First-principles data

Formula, Symmetry, System, Functional, Remark, Result, measured
orthorhombic Ni₃RuGeSi, Pmn2₁, -, r2SCAN meta-GGA, -, excess enthalpy over a mechanical mixture of Pmn21 Ni₄GeSi and Pmn21 Ru₄GeSi -25.66 meV atom⁻¹, -
In4PAs3, Cmm2, "neutral P vacancy, 32-atom cell, from the pure elements", DFT (PBE), doubtful, defect formation energy 2.36 eV, -
orthorhombic TiGeO₄, Cmmm, "neutral vacancy on the Ge sublattice, 24-atom cell", DFT-LDA, -, M_tot per cell 4 μB; max. atomic spin moment ms 1.040 μB, -
CaSO4, F-43m, -, DFT (PBE), -, V/N 25.7 Å³ per atom, CaSO4 (Cmcm): volume 12.73 Å³/atom (diffraction)